Task: estimate the EAM (force field) result for monoclinic Ag5Au3 (space group P2/m).
Answer: mean atomic volume 16.9 Å³/atom

Q: What does DFT (PBEsol) give for monoclinic Hf2TaWC4 (space group C2/m)?
A: The mean atomic volume is 11.3 Å³/atom.

Q: What does HSE06 hybrid DFT give for tetragonal NaAlSiO4 (space group I-4)?
A: The mean atomic volume is 13.5 Å³/atom.
As measured, NaAlSiO4 (P32) has a volume of 13.44 Å³/atom (300 K, diffraction).

Task: estimate the r2SCAN meta-GGA result for trigonal MgY2S3 (space group P-3m1).
Answer: E_form -2.07 eV/atom

Task: estimate the DFT (PBEsol) result for cubic CrMg6 (space group Fm-3m) (remark: not the ground state).
Answer: E_form 0.31 eV/atom

Q: What does HISS give for orthorhombic WMn2InB4 (space group Pmmm)?
A: The calculated E_gap is 0.00 eV.

Q: What does mBEEF give for trigonal Co7RhNi2 (space group P3m1)?
A: The net magnetic moment μ is 1.46 μB/atom.

Q: What does SevenNet-0 (machine-learned potential) give for cubic YAG (space group Ia-3d) (fixed Y3Fe5O12 cell) (remark: without LO-TO splitting)?
A: The highest optical phonon frequency at Γ is 739 1/cm.
As measured, unstrained Y3Al5O12 (garnet, Ia-3d) has a highest zone-centre phonon of 857 cm⁻¹ (powder, 300 K, Raman spectroscopy).

Q: What does rev-vdW-DF2 give for orthorhombic NbWMo2Te8 (space group Pmm2)?
A: The N(E) within ~0.4 eV of EF is 0.374 states/eV per atom.

Task: estimate the HSE06 hybrid DFT result for tetragonal LaCoPdSb2 (space group P4/nmm).
Answer: N(E) within ~0.2 eV of EF 0.295 states/eV per atom

Q: What does MACE-MPA-0 (machine-learned potential) give for orthorhombic Cr2Ir (space group Cmcm)?
A: The Hill shear modulus is 85.64 GPa, the Young's modulus (Voigt–Reuss–Hill average) is 217.1 GPa, the Poisson's ratio (Voigt–Reuss–Hill average) is 0.268, the longitudinal sound velocity vl (polycrystalline) is 4.610 km/s, the isotropic aggregate VS is 2.597 km/s and the Debye temperature from elastic constants is 366.6 K.

Task: estimate the r2SCAN meta-GGA result for thortveitite-type magnesium pyroarsenate (space group C2/m).
Answer: shortest O–X distance (X in the first shell) 1.681 Å and longest O–neighbour distance in the first coordination sphere 1.714 Å

Q: What does DFT (PBEsol) give for tetragonal Nb5CrMn4 (space group P4/mmm) (-3% biaxial strain parallel to (001))?
A: The N(E) within ~0.2 eV of EF is 0.624 states/eV per atom, the largest atomic spin magnetic moment is 0.000 μB, the energy difference ΔE with respect to the unstrained lattice is 41.02 meV atom⁻¹ and the avg. in-plane stress (+ = tension) is -15.89 GPa.

Task: estimate the SevenNet-0 (machine-learned potential) result for hexagonal Sc6CoSe2 (space group P-62m).
Answer: E_form -0.84 eV/atom

Task: estimate the DFT (PBEsol) result for tetragonal PtTi (space group P4/mmm).
Answer: N(E) within ~0.4 eV of EF 0.971 states/eV per atom and energy per atom referenced to the P213 structure -141.3 meV atom⁻¹

Q: What does PBEsol+SOC give for LaRu2SiP (space group I4mm)?
A: The calculated E_gap is 0.00 eV.